| Crystal | Symmetry | System | Functional | Result | expt. |
|---|---|---|---|---|---|
| Pd4SiGe3 | P21/m | at p = 6 GPa | r2SCAN | lattice constant a 5.678 Å; lattice constant b 3.460 Å; lattice constant c 12.38 Å; density 9.170 g/cm³; mean distance to the nearest neighbour 2.461 Å; shortest distance from Si to its first shell of neighbours 2.412 Å | - |
| Co6Pd | P-3m1 | - | PBEsol | lattice constant a 2.520 Å; lattice constant c 28.20 Å; density 9.854 g/cm³; mean distance to the nearest neighbour 2.430 Å | - |
| Sc3InN4 | Cmmm | -2% uniaxial strain along [001] | PBE | lattice constant a 6.426 Å; lattice constant b 9.223 Å; lattice constant c 3.166 Å; density 5.412 g/cm³; mean distance to the nearest neighbour 2.242 Å; shortest distance from In to its first shell of neighbours 2.292 Å | - |
| hcp Zn | - | - | PBEsol | lattice constant a 2.603 Å; lattice constant c 4.777 Å; density 7.744 g/cm³; mean distance to the nearest neighbour 2.603 Å | a = 2.66, c = 4.95 Å (hcp), density = 7.13 g/cm³ (distorted hcp) |
| NaMgCoF6 | C2 | - | PBE+U | lattice constant a 15.35 Å; lattice constant b 8.933 Å; lattice constant c 4.796 Å; β of the conventional cell 90.10 ° | - |
| ScFe2P2 | P4/nmm | - | PBE | lattice constant a 3.836 Å; lattice constant c 8.881 Å | - |
| Ta2NbN3 | P-62m | +2% uniaxial strain along [0001] | PBEsol | lattice constant a 5.165 Å; lattice constant c 5.909 Å; density 12.09 g/cm³; mean distance to the nearest neighbour 2.076 Å; shortest distance from Ta to its first shell of neighbours 2.029 Å; longest distance from Ta to its first shell of neighbours 2.163 Å | - |
| AuSbS2 | P4mm | ε_[110] = +2.4%, uniaxial | PBE+D3(BJ) | lattice constant a 4.925 Å; lattice constant c 3.580 Å; density 7.325 g/cm³; mean distance to the nearest neighbour 2.527 Å; shortest distance from Sb to its first shell of neighbours 2.701 Å; longest distance from Sb to its first shell of neighbours 2.701 Å | - |
| Si3Ge3N8 | R3 | ε_[0001] = +4.5%, uniaxial | PBEsol | lattice constant a 9.323 Å; lattice constant c 6.037 Å; density 4.540 g/cm³; mean distance to the nearest neighbour 1.780 Å; shortest distance from Si to its first shell of neighbours 1.757 Å; longest distance from Si to its first shell of neighbours 1.799 Å | - |
| AuSn8Sb | C222 | +4.5% biaxial strain in the (100) plane | PBE | lattice constant a 6.341 Å; lattice constant b 13.14 Å; lattice constant c 7.084 Å; density 7.136 g/cm³; mean distance to the nearest neighbour 2.996 Å; shortest distance from Sn to its first shell of neighbours 2.937 Å | - |
| AlInGa6Sb6As2 | Imm2 | ε_[010] = -1.6%, uniaxial | r2SCAN | lattice constant a 8.616 Å; lattice constant b 8.471 Å; lattice constant c 12.27 Å; density 5.343 g/cm³; mean distance to the nearest neighbour 2.586 Å; shortest distance from Sb to its first shell of neighbours 2.618 Å | - |
| W2NiCuAl4 | P4/mmm | (001) biaxial strain, ε = +1.6% | PBEsol | lattice constant a 3.867 Å; lattice constant c 7.492 Å; density 8.861 g/cm³; mean distance to the nearest neighbour 2.681 Å; shortest distance from Ni to its first shell of neighbours 2.670 Å; longest distance from Ni to its first shell of neighbours 2.735 Å | - |
| CaNi2Zn3 | P6/mmm | - | PBE | lattice constant a 9.035 Å; lattice constant c 4.053 Å | a = 8.981, c = 4.066 Å (single crystal, 298 K, single-crystal X-ray diffraction) |
| Nb2CN | Pmm2 | - | PBEsol | lattice constant a 3.128 Å; lattice constant b 4.390 Å; lattice constant c 9.420 Å; density 8.157 g/cm³; mean distance to the nearest neighbour 2.182 Å | - |
| Na3Pb2 | C2/m | - | LDA | lattice constant a 15.19 Å; lattice constant b 5.292 Å; lattice constant c 3.542 Å; density 5.639 g/cm³; mean distance to the nearest neighbour 3.247 Å; β of the conventional cell 90.17 ° | - |
| Ta4WZrC6 | P3m1 | - | PBE | lattice constant a 3.177 Å; lattice constant c 15.57 Å; density 13.06 g/cm³; mean distance to the nearest neighbour 2.232 Å | - |